Simulation summary

Formula, Symmetry, System, Method, Volume per atom [Å^3/atom], measured
MgGa2PbO6, R-3, 3 GPa, r2SCAN meta-GGA, 12, -
CsCl-type MgTl, -, -, PET-MAD-S 1.6 (machine-learned potential), 24, volume 23.88 Å³/atom (diffraction)
dicopper oxide (Cu2O), Pn-3m, under biaxial strain of +2.4% in the (111) plane, GGA-PBE, 13, unstrained Cu2O (Pn-3m): volume 12.97 Å³/atom (diffraction)
titania (TiO2), P3_121, -, PET-OMat-S (machine-learned potential), 20, TiO2 (P42/mnm): volume 10.39 Å³/atom (diffraction)
WTiC, Pna2_1, under biaxial strain of -0.75% in the (001) plane, GGA-PBE, 13, -
ordered ZnS0.2Te0.8, R3m, -, GGA-PBEsol, 26, -
ordered Mg0.8Zn0.2O, R-3m, uniaxially strained by -1% along [0001], GGA-PBEsol, 9, -
ordered Ge0.75Si0.25O2, Immm, uniaxially strained by -3.6% along [100], GGA-PBE, 9, -
scandium orthoniobate (ScNbO4), P-4m2, 8 GPa, PET-OMat-S+D3(BJ) (machine-learned potential), 10, -
gallium(III) phosphide (GaP), R-3m, -, GGA-PBEsol, 20, GaP (F-43m): volume 20.24 Å³/atom (diffraction)
Pb2MgSSe2, Immm, under biaxial strain of +1% in the (010) plane, MACE-MPA-0 (machine-learned potential), 27, -
ordered Si0.25Ge0.75, R3m, -, GFN1-xTB (tight binding), 24, -